Computed values

[PBEsol] Sn2BaF5I (Pmma, no. 51), neutral V(I) defect, simulation box of 36 atoms: calculated widest gap near the Fermi level = 2.171 eV, calculated gap between filled and empty levels = 0.000 eV
[optB86b-vdW] AcSCl (F-43m), I substituting for Cl, 1 in 16: calculated widest gap near the Fermi level = 3.208 eV, calculated gap between filled and empty levels = 3.208 eV
[HSE06] Cs2AgAuCl6 (I4/mmm), Te substituting for Cl (next to 1 Ag), 1 in 24 (remark: doubtful): calculated widest gap near the Fermi level = 0.952 eV, calculated gap between filled and empty levels = 0.952 eV
[LDA] ZrSe2I2, Hf(Zr) defect in a sheet, x_Hf = 25%: calculated widest gap near the Fermi level = 1.282 eV, calculated gap between filled and empty levels = 1.282 eV
[HSE06] PdCs2H2 (Pnnm, no. 58): calculated widest gap near the Fermi level = 2.563 eV, calculated gap between filled and empty levels = 2.563 eV
[r2SCAN+rVV10] Mo3WS4Se4 (Imm2, no. 44), Cr(Mo) defect (next to 3 S and 3 Se), 1 out of 6: calculated widest gap near the Fermi level = 0.715 eV, calculated gap between filled and empty levels = 0.715 eV
[PBEsol] Mg2CaAsSb (P3m1, no. 156), neutral Ca(Mg) defect (4-fold site), simulation box of 45 atoms: calculated widest gap near the Fermi level = 0.960 eV, calculated gap between filled and empty levels = 0.960 eV
[HSE06+D3(BJ)] Ca2Al2Se5 (P-3m1), P substituting for Se (6-fold site), 1 in 20 (remark: doubtful: the k-mesh, or the interpolation on it, may be too coarse): calculated widest gap near the Fermi level = 1.223 eV, net spin moment of the cell = 0.000 μB, largest spin moment on one atom = 0.000 μB
[PBEsol+U] triclinic cupric tungstate (P-1, no. 2), Cr(W) defect, 1 out of 4 (remark: not the ground state): calculated widest gap near the Fermi level = 0.765 eV, calculated gap between filled and empty levels = 0.765 eV; vs measured: undoped CuWO4 (triclinic, wolframite-related, P-1): band gap 2.3 eV (300 K, optical absorption)
[HSE06] Ga2In2P3As (Amm2, no. 38), neutral V(P) defect (site 2 of 2), simulation box of 32 atoms: calculated widest gap near the Fermi level = 0.532 eV, calculated gap between filled and empty levels = 0.066 eV, net spin moment of the cell = 1 μB, largest spin moment on one atom = 0.106 μB
[HSE06] Cs2Cu2ZrTe4 (C222), Sc substituting for Zr, 1 in 4: calculated widest gap near the Fermi level = 1.946 eV, calculated gap between filled and empty levels = 0.000 eV
[sX-LDA] Ag2CdSiS4 (Pmn21): calculated widest gap near the Fermi level = 1.882 eV, calculated gap between filled and empty levels = 1.882 eV; vs measured: band gap 2.56 eV (powder, diffuse reflectance)
[HSE03] MgCaAsO4F (C2/c, no. 15), Sb(As) defect, 1 out of 4: calculated widest gap near the Fermi level = 5.358 eV, calculated gap between filled and empty levels = 5.358 eV
[HSE06+D3(BJ)] TiHf2S2Se4 (P3m1, no. 156), neutral S(Se) defect (site 1 of 4), simulation box of 36 atoms: calculated widest gap near the Fermi level = 0.573 eV, calculated gap between filled and empty levels = 0.573 eV
[r2SCAN] FeLa2NaO6 (R-3, no. 148), Sr(La) defect, 1 out of 6: calculated widest gap near the Fermi level = 1.346 eV, calculated gap between filled and empty levels = 0.000 eV
[LDA] PtCa2O4 (Cmmm, no. 65), neutral V(Ca) defect, simulation box of 28 atoms (remark: doubtful: the moment doesn't fit the electron count, so bands are partly filled on this k-mesh): calculated widest gap near the Fermi level = 1.115 eV, calculated gap between filled and empty levels = 0.000 eV